DFT results

As measured, CuAlSe2 (I-42d) has a band gap of 2.74 eV (single crystal, 77 K, photoreflectance A exciton). Calculations on CuAlSe₂ (No. 84) with hybrid DFT (HSE06) yield a calculated smallest valence-to-conduction band gap at the same k-point of 4.096 eV.

With r²SCANh, we obtain for LiBiOSe (No. 129) a calculated smallest valence-to-conduction band gap at the same k-point of 2.302 eV.

Calculations on TaMnCoAl (No. 216) (at 3 GPa) with r²SCAN0 yield a calculated smallest valence-to-conduction band gap at the same k-point of 2.560 eV.

With DD-r²SCANH, we obtain for ordered Cd₀.₁₂₅Hg₀.₁₂₅Zn₀.₇₅S (No. 156) a calculated smallest valence-to-conduction band gap at the same k-point of 2.269 eV.

Calculations on PbCaF₄ (No. 123) with GLLB-SC yield a calculated smallest valence-to-conduction band gap at the same k-point of 7.722 eV.

Calculations on AlGa2B2P5 (R3m) (at 1.5 GPa) with HSE12s+SOC yield a calculated smallest valence-to-conduction band gap at the same k-point of 1.957 eV.

With hybrid DFT (HSE06), we obtain for NH₄I (No. 44) (in the NH₄At lattice) (remark: doubtful: the pseudopotential, basis or grid may have caused an error) a calculated smallest valence-to-conduction band gap at the same k-point of 7.957 eV.

Calculations on SiGe (P-6m2) with DFT (r2SCAN) yield a calculated smallest valence-to-conduction band gap at the same k-point of 0.601 eV.